DFT results

According to r2SCAN, Co₂B (Fddd) ((100)-layered antiferromagnetic order) has a near-Fermi-level density of states (DOS, window half-width ≈ 0.4 eV) of 0.716 states/eV per atom, a highest spin moment of any atom of 1.638 μB and a ΔE vs. the FM-initialized calculation of 60.37 meV per Co atom. Experimentally, Co2B (tetragonal I4/mcm) has an ordered moment of 0.76 μB (for Co, magnetization).

According to MACE-MPA-0 (machine-learned potential), V2MoFe (Fm-3m) (remark: without LO-TO splitting) has an ω_max(Γ) of 256 cm^-1.